Calculated properties

SCAN predicts that cubic PTO in Pm3̄m (starting from the Pm-3m structure) has a calculated electronic band gap of 2.01 eV.
SCAN gives Pb₂BiNbO₆ in Pmm2 a calculated electronic band gap of 1.50 eV.
PBE gives SrAu2O4 in I41/a a calculated electronic band gap of 1.60 eV.
AM05 predicts that alpha-tungsten diphosphide (ε_[001] = +2.4%, uniaxial) has a calculated electronic band gap of 0.00 eV. Measurements on unstrained WP2 (Cmc21) find a band gap of 0 eV (a metal, no gap).
WC predicts that ordered Ta₀.₅Nb₀.₅N in P6̄m2 (ε_[11̄00] = +2.4%, uniaxial) has a calculated electronic band gap of 0.00 eV.
HSE06@PBE predicts that Ruddlesden-Popper Ba₂ZrS₄ ((001) biaxial strain, ε = -0.5%) has a calculated electronic band gap of 1.64 eV.
PBE predicts that Pb₃ZrTi₂O₉ in Pm (ε_[001] = +1.6%, uniaxial) has a calculated electronic band gap of 1.97 eV.
HSE06 predicts that Ca₃ZnO₄ in Pm3̄m has a calculated electronic band gap of 2.66 eV.